compound  space group  case  method  result  measured
MgCd<sub>2</sub>SSe<sub>2</sub>  Imm2  -  PET-MAD-S 1.6 (machine-learned potential)  Hill shear modulus 16.80 GPa; E<sub>Hill</sub> 45.46 GPa; Voigt-Reuss-Hill Poisson ratio ν<sub>VRH</sub> 0.353; longitudinal sound velocity v<sub>l</sub> (polycrystalline) 4.030 km/s; polycrystalline transverse sound velocity 1.919 km/s; Debye characteristic temperature from elastic data 215.1 K  -
ordered Mg<sub>0.5</sub>Hg<sub>0.5</sub>S  R-3m  I dopant on a S site, 1 in 14  WC  calculated maximum gap around the Fermi energy 0.825 eV; calculated energy separation between the highest filled and lowest empty states 0.000 eV  -
Ti<sub>4</sub>Ga<sub>5</sub>Sn  P4/m  Hg dopant on a Ga site (next to 5 Ga, 1 Sn and 6 Ti), 1 in 15  r2SCAN meta-GGA  unit-cell parameter a 6.378 Å; c 4.037 Å; average of the 12 shortest interatomic distances from the doping site 2.890 Å; relative change in volume per atom 1.254 %  -
ordered SrZn<sub>2</sub>In<sub>0.5</sub>Al<sub>1.5</sub>  P-4m2  neutral Al on the Zn site (site 1 of 3), 30-atom cell  HSE03  D(E) averaged from about 0.4 eV below to about 0.4 eV above E<sub>F</sub> 0.317 states/eV per atom  -
Ta<sub>2</sub>W<sub>5</sub>  R-3m  -  EAM (force field)  lowest Γ-point phonon frequency excluding acoustic modes (imaginary reported as negative) 116.9 cm^-1  -
ordered Mg<sub>0.25</sub>Zn<sub>0.75</sub>O  I4/mmm  neutral missing Zn atom (site 1 of 2), 40-atom cell  r²SCAN+D4  calculated maximum gap around the Fermi energy 2.392 eV; calculated energy separation between the highest filled and lowest empty states 0.000 eV  Mg0.25Zn0.75O (alloy, P63mc): band gap 3.83 eV (film, optical absorption)
La<sub>4</sub>Au<sub>3</sub>Cu  Pmm2  -  BEEF-vdW  D(E) averaged from about 0.4 eV below to about 0.4 eV above E<sub>F</sub> 0.993 states/eV per atom  -
Ca<sub>2</sub>RhPdSn<sub>4</sub>  Amm2  neutral Sn on the Pd site, 32-atom cell  r2SCAN meta-GGA  average outward breathing displacement of the defect's nearest neighbours 0.161 Å; max. displacement of host atoms 0.246 Å  -
Co<sub>2</sub>AuSe<sub>4</sub>  I4<sub>1</sub>/amd  neutral missing Au atom, 28-atom cell, from the pure elements  PET-OMat-S (machine-learned potential)  formation energy 0.3 eV  -
In<sub>6</sub>Te<sub>2</sub>SeS<sub>12</sub>  I4/m  -  B3LYP  calculated VBM–CBM gap 2.8 eV  -
BaAg<sub>2</sub>Bi<sub>2</sub>(1 0 0) surface  P4/nmm  9.9 Å film  DFT (PBEsol)  γ<sub>surf</sub> 0.6 J m⁻²  -
AlB<sub>2</sub>N<sub>2</sub>P(1 0 0) surface  I-4m2  7.4 Å film  DFT-LDA  electron affinity (EA) 4.6 eV  -
PdNiSb  F-43m  Pb substituting for Sb, 1 in 8  DFT (PBEsol)  substitution energy 0.9 eV  -
LaRhGa4Si2  P4/mmm  -  HSE06 hybrid DFT  formation energy per atom -0.6 eV atom⁻¹  -
Y<sub>7</sub>Pd<sub>2</sub>Se<sub>2</sub>  Imm2  -  MVS  D(E) averaged from about 0.4 eV below to about 0.4 eV above E<sub>F</sub> 0.779 states/eV per atom  -
Sr<sub>2</sub>Ca<sub>2</sub>Mg  I4/mmm  -  PET-OMAD-S (machine-learned potential)  lowest Γ-point phonon frequency excluding acoustic modes (imaginary reported as negative) 63.75 cm^-1  -